marcasite-type OsP2 (space group Pnnm) was studied in DFT-PBE, where its calculated band gap equals 0.76 eV. As measured, it has a band gap of 1.13 eV (powder, 298 K, diffuse reflectance). Within DFT-r2SCAN, an isolated sheet of TiSe2 is found to have a work function of 5.39 eV.